We ran PBEsol on Rb2KInIBr3 [Pm] and found that its atomic volume is 39.3 Å³ per atom.

When monoclinic Pt3GeSe4Te4 [Cm] is calculated with rVV10, the density ρ is 8.316 g/cm³, the ⟨dNN⟩ is 2.648 Å, the a is 10.91 Å, the unit-cell edge length b is 7.931 Å, the lattice parameter c is 8.708 Å and the lattice angle β of the conventional cell is 128.1 degrees.

When cubic ordered Sr0.5Ca0.5Au [Fm-3m] is calculated with PET-MAD-S 1.6 (machine-learned potential) (remark: without LO-TO splitting), the highest phonon wavenumber at q = 0 (without LO–TO splitting) is 169 cm^-1.

When C40 CrSi2 is calculated with PET-OMAD-S+D3(BJ) (machine-learned potential), the direction-averaged lattice contribution to the thermal conductivity at 300 K is 30.10 W m-1 K-1, the phonon thermal conductivity perpendicular to the c-axis at 300 K is 28.42 W m-1 K-1, the κL,c(300 K) is 33.47 W m-1 K-1 and the lattice thermal conductivity (κxx + κyy + κzz)/3 at 300 K with one isotope per element is 31.63 W m-1 K-1. Experiment gives it a thermal conductivity of 6.28 W/(m K), a thermal conductivity of 10.5 W/(m K) (single crystal, in the basal plane, 300 K, less the electrons' part) and a thermal conductivity of 14.5 W/(m K) (single crystal, along c, 300 K, less the electrons' part).

We ran GFN1-xTB (tight binding) on InGa2Al3P6 [P3m1] (remark: without LO-TO splitting) and found that its highest phonon wavenumber at q = 0 (without LO–TO splitting) is 399 cm^-1.

We ran PBEsol on ScS2 [C2/m] (remark: without LO-TO splitting) and found that its highest phonon wavenumber at q = 0 (without LO–TO splitting) is 516 cm^-1.

We ran LDA on CaF2-type CoSi2 and found that its atomic volume is 12.3 Å³ per atom. As measured, it has a volume of 12.87 Å³/atom (diffraction).

We ran LDA on AlGaSe5 [I-4] (at 1.5 GPa) and found that its atomic volume is 22.4 Å³ per atom.

When monoclinic ordered TlCu3Se0.5S1.5 [Cm] is calculated with LDA (remark: doubtful: the gap is so narrow that the bands may be inverted), the orientationally averaged effective hole mass (harmonic average) is 0.412 m₀.

We ran r2SCAN+rVV10 on rhombohedral Pb3Bi2Se6 [R-3m] and found that its density ρ is 7.892 g/cm³, its ⟨dNN⟩ is 2.979 Å, its a is 4.243 Å, its lattice parameter c is 61.28 Å and its average Pb-site bond length (6 nearest neighbors) is 3.050 Å.

We ran PBEsol on tetragonal TiTaCu2Ge4 [P4mm] and found that its ΔEf is -0.34 eV per atom.

When triclinic PCl2Br [P1] is calculated with HISS, the calculated VBM–CBM gap is 3.67 eV.

When trigonal Sc2Te [P-3m1] is calculated with revTPSS, the density of states within about 0.2 eV of the Fermi energy is 1.576 states/eV per atom and the average Fermi velocity is 1.686 10⁵ m/s.

We ran r²SCAN on monoclinic ordered Mg0.5CdZn0.5SO [Pm] and found that its orientationally averaged effective hole mass (harmonic average) is 0.562 m₀, its Γ-point frequency of the computational cell's topmost phonon branch is 563.5 cm^-1 and its ΔH_mix relative to MgCd2ZnO4 (Pm) and MgCd2ZnS4 (Pm) is 2.765 meV/atom.

We ran PET-OMAD-S (machine-learned potential) on hexagonal ZrRu6P4 [P-6m2] and found that its bulk modulus B0 is 250 GPa.

When orthorhombic Cd2SO [Pmc2_1] is calculated with B3LYP, the calculated VBM–CBM gap is 1.69 eV.

We ran PBEsol on orthorhombic Y2S2Se [Immm] and found that its polycrystalline shear modulus in the Voigt-Reuss-Hill approximation is 26.14 GPa, its Young's modulus E in the Hill approximation is 67.55 GPa, its ν_VRH is 0.292, its longitudinal sound velocity vl (polycrystalline) is 4.719 km/s and its S-wave velocity of the polycrystalline material is 2.558 km/s.

We ran MACE-MPA-0 (machine-learned potential) on tetragonal Ag2HgGeTe4 [I-42m] and found that its C44 is 15.16 GPa, its Γ-point frequency of the computational cell's topmost phonon branch is 178.5 cm^-1, its ν_VRH is 0.353, its longitudinal sound velocity vl (polycrystalline) is 2.801 km/s, its S-wave velocity of the polycrystalline material is 1.336 km/s and its elastic Debye temperature θD is 138.6 K.

We ran LDA on tetragonal W2RuPt [I4/mmm] and found that its atomic volume is 14.5 Å³ per atom.

We ran r²SCAN on rhombohedral NaIBr2 [R-3m] (remark: without LO-TO splitting) and found that its highest phonon wavenumber at q = 0 (without LO–TO splitting) is 170 cm^-1.

We ran r²SCAN on orthorhombic Li2ZnBr2Cl2 [Cmm2] and found that its atomic volume is 25.0 Å³ per atom.

When YGa2Si2 [P-3m1] is calculated with PET-OMat-S (machine-learned potential), the atomic volume is 20.5 Å³ per atom.

We ran PET-OMat-S (machine-learned potential) on orthorhombic ordered Cd0.5Zn0.5Se0.25Te0.75 [Pmm2] and found that its ΔEf is -0.50 eV per atom.

When triclinic CdPb5S2Se4 [P1] is calculated with SCAN, the calculated minimum direct band gap is 0.789 eV.